Computed values

At the HSE level, IrNaS₂ (R-3m) shows a calculated band gap E_g of 2.17 eV.
At the DD-RSH-CAM level, KRb3Pd2H4 (Amm2) (-2.4% uniaxial strain along [010], other dimensions held) shows a calculated band gap E_g of 2.27 eV.
According to B3LYP, GaCl (C2/m) (+1.2% shear strain between [100] and [010]) has a calculated band gap E_g of 1.69 eV.
At the M11 level, tetragonal PtS (-4.5% biaxial strain in the (100) plane, other dimensions held) shows a calculated band gap E_g of 6.13 eV. Experiment gives unstrained PtS (P42/mmc) an optical gap of 0.8 eV (298 K).
According to LDA, In₂AlCo₆Sc₃ (C2/m) has a calculated band gap E_g of 0.00 eV.
At the HSE level, Mo₂TiZrN₂ (Pm) shows a calculated band gap E_g of 0.00 eV.
According to M06-SX, BaPdSi2 (R-3m) has a calculated band gap E_g of 0.00 eV.
According to HSE, PtVTi₂ (P4/mmm) (on the lattice of Hf2VPt) has a calculated band gap E_g of 0.00 eV.
According to vdW-DF-cx, HgBe4S5 (I-4m2) (-3% uniaxial strain along [110]) has a calculated band gap E_g of 1.93 eV.
According to HSE, GaAlN2 (R3m) has a calculated band gap E_g of 3.88 eV.
At the r2SCAN+D3(BJ) level, CdPb₂I₆ (P-31m) shows a calculated band gap E_g of 2.62 eV.
According to HSE, TaCoNi2 (Fmmm) has a calculated band gap E_g of 0.00 eV.
According to HSE, IrTiTa₂ (Fm-3m) has a calculated band gap E_g of 0.00 eV.
According to WC, In₂BaO₄ (I4₁/amd) has a calculated band gap E_g of 1.58 eV. As measured, In2BaO4 (monoclinic, P21/c) has a band gap of 2.8 eV (powder, diffuse reflectance).
At the HSE level, MoNbAs₂ (P3m1) shows a calculated band gap E_g of 0.00 eV.
At the HSE level, orthorhombic PtSi (Pnma) (+6.75% shear strain between [010] and [100]) shows a calculated band gap E_g of 0.00 eV. Measurements on unstrained PtSi (B31, Pnma) find a band gap of 0 eV (a metal, no gap).